First-principles data

crystal  symmetry  system  measured  method  result
Zr$_{4}$GeN$_{2}$  Cmcm, orthorhombic  (130) surface  -  r2SCAN  work function 3.5 eV
Sc$_{4}$Ti$_{3}$SnO$_{14}$  R-3m, rhombohedral  -  -  an optimally tuned hybrid (PBE-based, with a spin-orbit correction)  computed difference between the minimum direct gap and the fundamental gap with the optimally tuned hybrid functional 0.00 eV
TlThN  P4/nmm  (101) surface  -  r2SCAN  surface energy per unit area 0.8 J/m²
Tb2AgSi3  Fmmm  (102) surface  -  r2SCAN  work function 4.0 eV
hexagonal Pd6Si4Tm  P-6m2  -  -  r2SCAN  formation enthalpy -0.8 eV/atom
Mn$_{4}$Rh$_{2}$As$_{3}$  Amm2, orthorhombic  -  -  r2SCAN  net magnetic moment μ 1.0 μB per atom
cubic Ca$_{2}$Ge  -  -  -  the study of doping limits (r²SCAN, against HSE06's band edges)  n-type dopability limit below the conduction-band minimum (CBM) -1.03 eV; p-type pinning level E$_{pin}$ − E$_{VBM}$ 0.30 eV
B20 CoSi  -  nonmagnetic calculation  CoSi (P213): formation enthalpy = -100 kJ/mol (298 K)  r2SCAN  formation enthalpy -0.5 eV/atom
Pd2Al5  P63/mmc  -  -  r2SCAN  area-averaged γ of the equilibrium crystal shape (ECS) 1.061 J/m²; Wulff area ratio A$_{hkl}$/A$_{total}$ for the dominant form 44 %; ECS flatness 1; degree of elongation of the equilibrium particle shape 1.09; sphericity of the equilibrium crystal shape 0.98; 5 nm particle formation energy -0.383 eV/atom
Ga$_{15}$Sn$_{8}$TaO$_{32}$  P1, triclinic  (12-1) surface  -  r2SCAN  surface energy per unit area 0.6 J/m²
PdCdSb  F-43m, cubic  -  -  r2SCAN  shear modulus 24 GPa; Young's modulus 66 GPa
Mg$_{36}$MnIr$_{17}$  P4/mmm, tetragonal  -  -  r2SCAN  shear modulus 51 GPa; Young's modulus 126 GPa
K$_{2}$Pt(CN)$_{4}$  Pccn, orthorhombic  -  -  r²SCAN+rVV10  shear modulus 7 GPa; Young's modulus 18 GPa
LaMgGa  P-62m, hexagonal  -  volume = 25.56 Å³/atom (diffraction)  r2SCAN  volume 26 Å^3/atom
Ga2V3O8  C2/c  -  -  r²SCAN+U  volume 11 Å^3/atom
shannonite Pb$_{2}$O(CO$_{3}$)  -  (011) surface  -  band alignment in G0W0 (on r²SCAN's bands)  G₀W₀ ionization energy (IE) of the lowest-energy facet 7.09 eV; EA (G0W0, most stable surface) 1.98 eV